DFT results

Formula & Space group & Case & lab value & Functional & Remark & Result \\
\hline
KVO2 & C2/m & - & - & r²SCAN+U & - & mean atomic volume 12.4 Å³ per atom \\
Cu$_3$O$_4$ & P4/m & temperature: 300 & - & Boltzmann equation in the hybrid HSE06 & without scattering by spins, k-mesh untested & average κ$_L$ at 300 K (HSE06, BTE) 56.15 W/(m·K); HSE06 lattice thermal conductivity along the least conductive direction at 300 K 15.62 W/(m·K); ratio of the largest to the smallest principal lattice thermal conductivity at 300 K calculated with the HSE06 hybrid functional 8.8 \\
Ba2YO4 & I4/mmm & (001) surface & - & DFT-r2SCAN & - & E$_{vac}$ − E$_{VBM}$ 3.88 eV \\
CrSb2 & C2/c & - & CrSb2 (I4/mcm): bulk modulus = 77 GPa (synchrotron powder XRD in a diamond anvil cell) & DFT-r2SCAN & - & K$_0$ 49 GPa \\
DyTm3Hg4 & Im-3m & - & - & DFT-r2SCAN & 4f levels left out & theoretical electronic band gap 0.00 eV \\
Ba$_2$CsI$_5$ & P2$_1$/c & - & - & r²SCAN+rVV10 & - & K$_0$ 17 GPa \\
Bi$_5$K$_{11}$O$_{12}$ & P1 & - & - & DFT-HSE06 & - & theoretical minimum direct energy gap 1.77 eV \\
Be$_2$C$_4$Si$_3$ & P$\bar{4}$m2 & - & - & DFT-r2SCAN & - & TDDFT reflectance at 58.4 nm 41.0 %; TDDFT reflectance at 30.4 nm 0.86 %; TD-DFT optical penetration depth δ$_p$ at λ = 58.4 nm 9.4 nm; TD-DFT optical penetration depth δ$_p$ at λ = 30.4 nm 52.2 nm \\
zinc-blende AlAs & - & - & shear modulus = 42.4 GPa, Young's modulus = 116 GPa & r²SCAN+rVV10 & - & modulus of rigidity 45 GPa; Young's modulus E 112 GPa \\
SrCdO2 & Pmmn & - & - & DFT-r2SCAN & - & mean atomic volume 14.9 Å³ per atom \\
C$_4$OScZr$_4$ & I4/m & spin-orbit: if heavy & - & DFT-r2SCAN & - & 300 K resistivity of 8-nm-wide square nanowires from r2SCAN, corrected for spin-orbit interaction where applicable 26.3 μΩ cm \\
H$_6$IrY & R$\bar{3}$m & - & - & DFT-r2SCAN & - & modulus of rigidity 49 GPa; Young's modulus E 123 GPa \\
Ni2(PO4)F & Cc & - & - & DFT-r2SCAN & - & magnetic moment 0.00 μB per atom \\
CuO$_2$Pt & Pmmm & - & - & r²SCAN+U & - & mean atomic volume 11.9 Å³ per atom \\
NPt$_2$Zr$_4$ & Fd$\bar{3}$m & - & - & DFT-r2SCAN & - & mass per unit volume 10.43 g/cm³; energy of cohesion 6.87 eV atom⁻¹; total DOS at the Fermi energy 0.196 per eV per atom \\
Co$_{16}$Pt$_{13}$ & I$\bar{4}$3m & - & - & DFT-r2SCAN & - & magnetic moment 1.29 μB per atom \\